Computed values

Calculations on orthorhombic In4GaAs5 (space group #44) (+2.25% shear strain between [010] and [100]) with DFT-HSE06 yield a calculated lowest direct bandgap of 0.438 eV. As measured, In0.8Ga0.2As (alloy, zinc blende, F-43m) has a band gap of 0.51 eV (film, 300 K, photoluminescence).

Calculations on tetragonal SrCa2F6 (space group #139) (-1.5% uniaxial strain along [100]) with HSE06@PBE yield a calculated lowest direct bandgap of 9.401 eV.